Calculated properties

* In2PAs (space group P-3m1, #164): PBEsol+D3(BJ) (remark: doubtful: it includes the strain energy of another functional's geometry) energy of formation 0.02 eV per atom
* C7H3ClN2O2 (space group P-1, #2), +2.25% (001) biaxial strain: rVV10 (remark: doubtful) mean electron mass 6.94 electron masses
* KBa2BiO5 (potassium barium bismuth oxide) (space group Immm, #71), -1% (010) biaxial strain: HSE06 computed smallest direct gap 3.200 eV, energy relative to the unstrained cell 2.088 meV/atom, mean in-plane stress, positive in tension -1.807 GPa
* Mg2Zn4Se5Te (space group Cm): r2SCAN computed band gap 1.59 eV
* Cs2AgRhCl6 (space group Fm-3m): rSCAN computed band gap 0.97 eV
* Li4IrAuIn2 intermetallic (space group P-6m2, #187): PET-MAD-S 1.6 (machine-learned potential) bulk modulus 57 GPa
* La4IrO7 (space group C2/m), -3% uniaxial strain along [010]: PBEsol volume 15.0 Å³ per atom
* NiGe (space group P213): PET-MAD-S 1.6 (machine-learned potential) volume 12.9 Å³ per atom [experimental value: NiGe (Pnma): volume = 13.40 Å³/atom (diffraction)]
* Pd3Fe intermetallic (space group P6_3/mmc, #194): PBEsol density of states within about 0.2 eV of the Fermi level 0.685 states/eV per atom, spin polarisation near the Fermi level -49.03 %, largest spin moment on one atom 3.179 μB [experimental value: Pd3Fe (AuCu3 type, Pm-3m): ordered moment = 2.73 μB (for Fe, literature value, atomic order possibly incomplete)]
* Hg2ZnS3 (mercury zinc sulfide) (space group P-3m1, #164): rVV10 density of states within about 0.2 eV of the Fermi level 0.419 states/eV per atom
* HgPb3Se2Te2 (space group Cmmm, #65), +1.2% (010) biaxial strain: vdW-DF2 (remark: doubtful) energy relative to the unstrained cell 2.723 meV/atom
* CaHfN2 (calcium hafnium nitride) (space group R-3m, #166), P2/m atomic arrangement: PBEsol volume 12.7 Å³ per atom
* MgTiCl6 (magnesium titanium chloride) (space group P3, #143): mBEEF hole mass (harmonic mean over directions) 2.419 m_e
* C2H12Tl2N2 (space group P2_1/c, #14): r²SCAN+D3(BJ) density 4.024 g/cm³, mean distance to the nearest neighbour 1.287 Å, lattice constant a 5.105 Å, lattice constant b 7.328 Å, mean distance from the Tl site to its 2 nearest neighbours 1.766 Å
* Cs2FeBrF6 (space group I4/mmm, #139): PBEsol+SOC net moment 0.50 μB per atom
* ZrMn2Zn3 intermetallic (space group P4/mmm, #123), -3% equibiaxial strain in (001), other strain components zero: PBEsol net moment 0.00 μB per atom
* AuCd2AlTe4 (gold cadmium aluminum telluride) (space group I-42m, #121): PBE0 volume 32.5 Å³ per atom
* HfSnW2O10 (hafnium tin tungsten oxide) (space group Cm, #8): r2SCAN hole mass (harmonic mean over directions) 2.492 m_e
* UNi2Ge2 (uranium nickel germanide) (space group I4/mmm, #139): PET-OMat-S (machine-learned potential) (remark: not the ground state) volume 16.0 Å³ per atom [experimental value: volume = 15.96 Å³/atom (diffraction)]
* PdLi6 (space group R-3m): r2SCAN energy of formation -0.15 eV per atom
* TiAgGe2 (space group P4/nmm): PBEsol lowest optical phonon at the zone centre (negative if imaginary) 60.60 cm⁻¹
* Pt5SnSb (space group P4/mmm), at 6 GPa: r2SCAN density of states within about 0.2 eV of the Fermi level 0.390 states/eV per atom
* Sr4AgCu3 (space group Pmm2): MACE-MPA-0 (machine-learned potential) energy of formation -0.14 eV per atom
* Si (space group C2/m, #12), +1.2% (010) biaxial strain: r2SCAN hole mass (harmonic mean over directions) 0.254 m_e, energy relative to the unstrained cell 3.778 meV/atom, mean in-plane stress, positive in tension 2.374 GPa [experimental value: unstrained Si (Fd-3m): hole mass = 0.49 m_e (300 K)]